First-principles data

B7P4Sb3 (space group R3m, #160) by rSCAN (remark: doubtful: the gap is so narrow that the bands may be inverted) => hole mass (harmonic mean over directions) 0.302 m_e
Sn2H2Cl4 (space group P2_1/c, #14) by DFT (r2SCAN) => calculated band gap 3.74 eV
LaBiIn2O6 (lanthanum bismuth indium oxide) (space group Pmn2_1, #31), +1% (010) biaxial strain, out-of-plane dimension fixed by DFT (PBEsol) => median energy of the optical transitions 6.188 eV, energy relative to the unstrained cell 2.320 meV/atom, mean in-plane stress, positive in tension 3.054 GPa
Ba2NiPdO6 (barium nickel palladium oxide) (space group R3, #146) by hybrid DFT (HSE06) => calculated band gap 2.39 eV
Ni (space group Fm-3m, #225), +1.5% equibiaxial strain in (110) by ADP (force field) => energy relative to the unstrained cell 5.390 meV/atom, mean in-plane stress, positive in tension 5.175 GPa
OsIn3 intermetallic (space group P4_2/mnm, #136) by hybrid DFT (HSE06) => formation energy -0.09 eV per atom
Cu2SnTe3 (space group Imm2), +0.5% biaxial strain in the (010) plane by DFT (r2SCAN) => longest distance from Cu to its first shell of neighbours 2.592 Å, strain normal to the (010) plane -0.352 %
scheelite-type CaMoO4 (space group I41/a), +2.25% shear strain between [110] and [001] by DFT (r2SCAN) => hole mass (harmonic mean over directions) 2.159 m_e, energy relative to the unstrained cell 0.778 meV/atom, shear stress 0.845 GPa
C18H8N4Te2 (space group C2/m) by rVV10 => volume 11.0 Å³ per atom
Rh5Ag intermetallic (space group Cmmm, #65) by AM05 => calculated band gap 0.00 eV
Nb3VAu2 intermetallic (space group P-1, #2) by DFT (LDA) (remark: doubtful: it includes the strain energy of another functional's geometry) => energy relative to the Amm2 order 1.814 meV/atom
AgNi2InSb (space group P3m1) by DFT (PBEsol) => elastic constant C33 186.4 GPa, elastic constant C44 52.10 GPa, Poisson's ratio (Hill average) 0.323, longitudinal speed of sound in a polycrystal 4.517 km/s, transverse speed of sound in a polycrystal 2.310 km/s, elastic Debye temperature 301.6 K
nickeline (NiAs) (space group P6_3/mmc, #194), +1.5% equibiaxial strain in (10-10) by revTPSS => volume 14.0 Å³ per atom; vs measured: unstrained NiAs (P63/mmc): volume = 14.07 Å³/atom (diffraction)
LaScOSe2 (space group P4/nmm, #129) by TASK => median energy of the optical transitions 5.885 eV
SrCu2GeSb2 (space group P-3m1, #164), +2% equibiaxial strain in (0001) by DFT (r2SCAN) => calculated band gap 0.00 eV
KLiCrO4 (potassium lithium chromium oxide) (space group I-4, #82), -1% equibiaxial strain in (001) by DFT (r2SCAN) (remark: doubtful) => hole mass (harmonic mean over directions) 5.332 m_e
Ni2GaSnAl (space group P21/m) by DFT (PBEsol) => density of states within about 0.4 eV of the Fermi level 0.252 states/eV per atom, shear modulus (Hill average) 64.43 GPa, Young's modulus (Hill average) 165.9 GPa, highest zone-centre vibration of the computed cell 332.5 cm⁻¹, energy relative to the P2/m order 2.701 meV/atom, Poisson's ratio (Hill average) 0.287
Au2BiSe (space group R-3m) by PET-OMAD-S (machine-learned potential) => shear modulus (Hill average) 18.31 GPa, Young's modulus (Hill average) 51.41 GPa, elastic constant C11 119.7 GPa, elastic constant C12 64.56 GPa, elastic constant C13 85.44 GPa, elastic constant C33 95.63 GPa
Mn3WO6 (space group R-3) by DFT (r2SCAN) (remark: not the ground state) => magnetic moment 1.50 μB per atom
GaAl5N5Sb (space group P3m1, #156) by vdW-DF => density of states within about 0.4 eV of the Fermi level 0.094 states/eV per atom
LuScH2Br4 (space group P-6, #174) by vdW-DF-cx (remark: doubtful: it includes the strain energy of another functional's geometry) => formation energy -1.75 eV per atom
LaRuPtSi2 (lanthanum ruthenium platinum silicide) (space group P4/nmm, #129) by DFT (PBEsol) => formation energy -1.04 eV per atom
NaAgGaAlO4 (space group C2, #5) by DFT (PBEsol) => formation energy -1.92 eV per atom
SrLa2NbO6 (strontium lanthanum niobium oxide) (space group R-3, #148) by DFT (r2SCAN) => density 5.989 g/cm³, mean distance to the nearest neighbour 2.159 Å, lattice constant a 6.162 Å, lattice constant c 14.02 Å, mean distance from the Nb site to its 6 nearest neighbours 2.050 Å
He (space group Fm-3m, #225) by mTASK => calculated band gap 28.00 eV
La2PdZnO6 (lanthanum palladium zinc oxide) (space group R-3, #148) by SCAN+rVV10 => electron effective mass 1.43 electron masses
Cu2HgSiS4 (space group I-42m) by DD-r²SCANH => onset of strong absorption (10 per μm) 2.466 eV, reflectance at 589 nm 25.27 %, refractive index at 589 nm 2.987, extinction coefficient at 589 nm 0.303, refractive index at 193 nm 2.355, extinction coefficient at 193 nm 1.420
Cs2MgSi (cesium magnesium silicide) (space group Cmcm, #63) by DFT (r2SCAN) => calculated smallest direct gap 0.593 eV
Au2AgIn intermetallic (space group I4/mmm, #139) by SevenNet-l3i5 (machine-learned potential) => volume 19.0 Å³ per atom
Hf2CN (space group C2/m, #12), P = 3 GPa by DFT (r2SCAN) => lattice constant a 10.69 Å, lattice constant b 3.224 Å, lattice constant c 5.581 Å, density 13.43 g/cm³, mean distance to the nearest neighbour 2.263 Å, shortest distance from C to its first shell of neighbours 2.257 Å
SmIr3B (samarium iridium boride) (space group Pm-3m, #221), +1.5% (001) biaxial strain, out-of-plane dimension fixed by DFT (r2SCAN) => density of states within about 0.2 eV of the Fermi level 1.720 states/eV per atom, spin polarisation near the Fermi level 68.63 %, largest spin moment on one atom 5.057 μB, energy relative to the unstrained cell 10.83 meV/atom, mean in-plane stress, positive in tension 7.359 GPa
FeIr2Zn intermetallic (space group P4/mmm, #123), +1% equibiaxial strain in (001) by WC => magnetic moment 0.00 μB per atom